Calculated properties

Sn2GeSe6 in #162 by PBEsol+D3(BJ) → calculated band gap 0.00 eV
CoSbS in P213 by DFT-HSE06 → calculated band gap 1.31 eV [lab value: CoSbS (Pbca): band gap 0.69 eV (thermal gap from high-temperature resistivity, Arrhenius fit of resistivity)]
Cd2SSe in Pmn21, (100) surface, 4.2 Å film by DFT (LDA) → calculated band gap 2.15 eV
Pb2SnGeCl8 in #6 by HSEsol → calculated band gap 3.74 eV
AuCu3-type ScIn3 by DFT-PBE → calculated band gap 0.00 eV
Co2Ni in #164 by DFT-PBEsol → calculated band gap 0.00 eV
Ga3As2Sb in #44 by HSE06@PBE → calculated band gap 0.74 eV
TiMoN(110) in #109, 4.4 Å thin film by vdW-DF-C09 → calculated band gap 0.00 eV
ordered Hf0.5Ti0.5O2(100) in #12, 10.3 Å thin film by DFT-PBEsol → calculated band gap 2.31 eV [lab value: Hf0.5Ti0.5O2 (orthorhombic, Pbcn): optical gap 3.42 eV (nanostructure, nanocrystalline sputtered film, allowed indirect transition, optical transmission)]
RbH2PO4 in #11 by HSE06@PBE → calculated band gap 6.77 eV
ordered Hf0.5Zr0.5Si2 in #22 by DFT-PBE → calculated band gap 0.00 eV
ordered Hf0.5Ti1.5N(010) in #38, 10.4 Å thin film by DFT-PBE → calculated band gap 0.00 eV
MgS2(11-20) in #166, 21.9 Å thin film by DFT-PBEsol → calculated band gap 0.98 eV
zinc-blende AlP(110) in #216, 11.7 Å thin film by WC → calculated band gap 1.19 eV [lab value: bulk AlP (cubic, F-43m): band gap 2.42 eV]
Bi2O2Se(101) in #139, 7.4 Å thin film by DFT-PBEsol → calculated band gap 1.71 eV
AgLiCl2 in #166 by DFT-PBEsol → calculated band gap 2.44 eV
HgGaAlTe4 in #5 by DFT (LDA) → calculated band gap 1.04 eV
ZrSSe in #12, free-standing 2D crystal, 1 monolayer by HSE06@PBE → calculated band gap 1.52 eV [lab value: ZrSSe (P-3m1): band gap 1.46 eV (single crystal, n-type, approximate)]
Pb2ZrHfO6 in P4mm by DFT-HSE06 → calculated band gap 3.24 eV
α-quartz SiO2(0001) in #154, 9.1 Å thin film by HSE06@PBE → calculated band gap 5.65 eV [lab value: bulk SiO2 (quartz, P3121): band gap 9.0 eV (approximate)]
t-HfO2 by DFT-PBE → calculated band gap 4.74 eV [lab value: HfO2 (monoclinic, P21/c): band gap 5.8 eV]
2H-SiC(11-20), 9.2 Å layer with hydrogen surface passivation by DFT (LDA) → calculated band gap 2.70 eV [lab value: bulk SiC (2H, P63mc): band gap 3.33 eV (indirect)]
Li2GeO3 in Cmc21, (100) surface, 14.4 Å film by HSE06@PBE → calculated band gap 5.57 eV [lab value: bulk Li2GeO3 (Cmc21): optical gap 6.0 eV]
orthorhombic ZnGeN2 in Pna21 by DFT-PBE → calculated band gap 1.64 eV [lab value: band gap 3.4 eV (beta-NaFeO2-type orthorhombic, powder, UV-vis diffuse reflectance)]